Task: estimate the HSEsol result for scandium aluminum nitride (ScAl2N3) [P3m1].
Answer: calculated largest energy gap near the Fermi level 4.086 eV and calculated ε(lowest unoccupied) − ε(highest occupied) 4.086 eV

Task: estimate the PBEsol result for ordered PtSi0.5Ge0.5 [Pmc21].
Answer: mean density of states in a window of roughly ±0.4 eV centred on EF 0.268 states/eV per atom

Q: What does PBEsol give for tin sulfide (SnS2) [Fd-3m]?
A: The calculated bandgap is 1.06 eV.
In experiments on SnS2 (P-3m1), the band gap is 2.34 eV (indirect absorption edge at 5-300 K).

Q: What does LAK give for a neutral missing Si atom in chromium silicide (Cr3Si) [Pm-3n] (supercell size: 32 atoms, chemical potential limit: Si-rich) (remark: doubtful: it includes the strain energy of another functional's geometry)?
A: The formation enthalpy is 3.87 eV.

Task: estimate the BLYP result for the (11-20) surface of LaYO3 [P3m1] (5.7 Å film).
Answer: valence band maximum below the vacuum level 3.67 eV

Q: What does LDA give for ordered Ta0.5Nb0.5S2 [P-3m1] (remark: doubtful: it includes the strain energy of another functional's geometry)?
A: The heat of formation is -1.22 eV per atom.

Task: estimate the HSE06 result for the InAl2PAs2 (100) surface [Imm2] (4.1-Å-thick slab).
Answer: valence band maximum below the vacuum level 6.01 eV

Q: What does vdW-DF-C09 give for the TiGeSi (010) surface [Imm2] (7.0-Å-thick slab)?
A: The work function Φ is 4.18 eV.

Task: estimate the r2SCAN+rVV10 result for the (001) surface of MoPt2-type VPt2 [Immm] (8.4 Å film).
Answer: mean density of states in a window of roughly ±0.2 eV centred on EF 1.237 states/eV per atom

Task: estimate the PW91 result for tantalum lead selenide (TaPbSe2) [P-6m2].
Answer: mean density of states in a window of roughly ±0.2 eV centred on EF 0.406 states/eV per atom and average band velocity magnitude at EF 5.205 10⁵ m/s

Q: What does r2SCAN give for B at the C position (site 1 of 2) in ordered Si2.5Ge0.5C2 [Imm2] (B doping level: 25%)?
A: The mean density of states in a window of roughly ±0.4 eV centred on EF is 0.077 states/eV per atom.

Task: estimate the r2SCAN+D4 result for a nanosheet of bismuth telluride (Bi2Te3) [R-3m] (1 layer thick).
Answer: EA 4.33 eV
In the lab, Bi2Te3 (R-3m) shows an electron affinity of 5.2 eV.

Task: estimate the PBEsol result for Pb at the Li position in lithium hydride (LiH) [Fm-3m] (1 out of 27) (remark: doubtful).
Answer: total magnetization of the cell 0.085 μ_B and highest spin magnetic moment among all atomic sites 0.004 μ_B

Q: What does LDA give for the face-centered tetragonal In (110) surface (9.7-Å-thick slab)?
A: The mean density of states in a window of roughly ±0.2 eV centred on EF is 0.445 states/eV per atom.

Task: estimate the PBEsol result for the ferroelectric orthorhombic ZrO2 (100) surface (10.5-Å-thick slab).
Answer: valence band maximum below the vacuum level 7.35 eV

Task: estimate the r2SCAN result for Fe at the Pb position in lead cadmium telluride (PbCdTe2) [R-3m] (1 out of 7).
Answer: mean density of states in a window of roughly ±0.4 eV centred on EF 0.188 states/eV per atom, spin polarisation in the vicinity of the Fermi level -45.58 %, total magnetization of the cell 3.997 μ_B and highest spin magnetic moment among all atomic sites 3.377 μ_B